compound  space group  system  lab value  method  remark  result
NbSF2  P4/mmm  -1.5% isotropic strain within the (001) plane  -  revPBE  doubtful  ΔE vs. the undeformed cell 7.577 meV/atom
barium yttrium oxide Ba3Y2O6  I4/mmm  -  -  DFT (LDA)  -  mh* (harmonic average over directions) 1.414 mₑ
LiF  Fm-3m  at 10 GPa  -  GLLB-SC  -  me* 0.97 mₑ
PbBrI  F-43m  at 4 GPa  -  optB88-vdW  -  elastic stiffness constant C11 77.68 GPa; elastic stiffness constant C12 30.25 GPa; elastic stiffness constant C44 0.07 GPa
tungsten tantalum telluride WTaTe4  P-3m1  -  -  PW91  -  N(E) within ~0.4 eV of EF 0.429 states/eV per atom
intermetallic Ru4Cu3Al3  C2/m  +1.5% isotropic strain within the (001) plane  -  DFT-PBEsol  -  cell volume per atom 13 Å³/atom
GaAlN2  P3m1  -  -  GLLB-SC  -  calculated electronic band gap 3.9 eV
moschelite (HgI)  -  +1.5% [100] uniaxial strain  HgI (I4/mmm): band gap = 2.37 eV (at 300 K, by optical absorption, on a single crystal)  DFT (LDA)  -  calculated electronic band gap 0.8 eV
CaC2-type YC2  -  -  -  DFT (LDA)  -  N(E) within ~0.2 eV of EF 0.260 states/eV per atom; avg. Fermi velocity vF 9.460 10⁵ m/s
cobalt nitride Co4N  P-43m  -  -  DFT-PBE  -  net magnetic moment μ 0.7 μB/atom
B2 TiIr  -  -  -  DFT (r2SCAN)  doubtful: the cell is unstable against strain in DFT  elastic stiffness constant C11 0.62 GPa; elastic stiffness constant C12 355.4 GPa; elastic stiffness constant C44 83.92 GPa
In2SrSbP  P63mc  -  -  DFT-PBE  without LO-TO splitting  highest Γ-point phonon frequency 231 cm-1
InGaAl2PAs3  Amm2  -  -  GFN1-xTB (tight binding)  -  cell volume per atom 23 Å³/atom
Li2SbNbO6  R-3  +1% [11-20] uniaxial strain  -  DFT (r2SCAN)  doubtful  me* 0.72 mₑ
SnGeO2  Cm  -  -  HSE06@PBE  -  calculated minimum direct energy gap 2.921 eV
nickel aluminum boride NiAl2B6  R-3m  -  -  DFT-PBE  -  heat of formation 0.0 eV atom⁻¹
titanium vanadium tantalum carbide Ti2VTa2C5  R-3m  -1.5% isotropic strain within the (0001) plane  -  DFT (r2SCAN)  doubtful: the k-mesh, or the interpolation on it, may be too coarse  N(E) within ~0.2 eV of EF 0.303 states/eV per atom
lanthanum yttrium niobium oxide LaYNb2O8  P2  -  -  HSE06@PBE  -  calculated electronic band gap 5.4 eV
SnCd4SiO8  I-4  -0.75% [001] uniaxial strain  -  HSE06@PBE  -  calculated electronic band gap 2.5 eV
NiCoGeSi  P21/m  -3% isotropic strain within the (001) plane  -  DFT (LDA)  doubtful: the average over energy may be far from the value at the Fermi level itself, and can even change the other way  N(E) within ~0.2 eV of EF 0.377 states/eV per atom
lithium iodide LiI  Fm-3m  -2% isotropic strain within the (001) plane  unstrained LiI (Fm-3m): band gap = 5.9 eV  HSE06@PBE  -  calculated electronic band gap 5.2 eV
zirconium tungsten oxide ZrW3O8  P1  -  -  DFT-PBEsol  -  N(E) within ~0.4 eV of EF 0.408 states/eV per atom
Na6BiAs  P4/mmm  -  -  DFT (r2SCAN)  doubtful: the result may have an error that comes from the set-up or the analysis  polycrystalline shear modulus in the Voigt-Reuss-Hill approximation 17.60 GPa; Young's modulus (Voigt–Reuss–Hill average) 42.71 GPa; elastic stiffness constant C11 78.11 GPa; elastic stiffness constant C12 2.68 GPa; elastic stiffness constant C13 20.91 GPa; elastic stiffness constant C33 20.24 GPa
GaIn2AsSb2  P3m1  -  -  DFT-PBE  -  cell volume per atom 32 Å³/atom
tantalum vanadium nitride TaVN2  P3m1  -1% [0001] uniaxial strain  -  DFT (r2SCAN)  -  a-axis length 3.541 angstrom; lattice parameter c 12.52 angstrom; mass density 9.527 g/cm^3; average distance from each atom to its closest neighbor 2.010 angstrom; shortest V nearest-neighbour distance 1.937 angstrom; maximum first-shell V–neighbour separation r_max 2.131 angstrom
Ga6TeSe2S3  -  sheet, -0.8% uniaxial strain along a shortest lattice vector  -  DFT (r2SCAN)  doubtful  ionization potential 6.2 eV
B2 ZnY  -  -  -  DFT-PBEsol  without LO-TO splitting  highest Γ-point phonon frequency 149 cm-1
silver gallium aluminum oxide Ag2GaAlO4  C2/m  -  -  DFT-PBEsol  -  Ag-site bond length averaged over the 6 nearest neighbours 2.592 angstrom
molybdenum carbide MoC  P63/mmc  -  -  PET-MAD-S 1.6 (machine-learned potential)  -  cell volume per atom 12 Å³/atom
tantalum carbide TaC  R3m  -  TaC (Fm-3m): formation enthalpy = -35 kcal/mol (298 K)  DFT-PBEsol  -  heat of formation 0.3 eV atom⁻¹
In3BN4  P3m1  -  -  SevenNet-l3i5 (machine-learned potential)  -  heat of formation 0.2 eV atom⁻¹
InSc2AlO6  R3  +1.5% biaxial strain in the (0001) plane  -  DFT (LDA)  -  me* 0.48 mₑ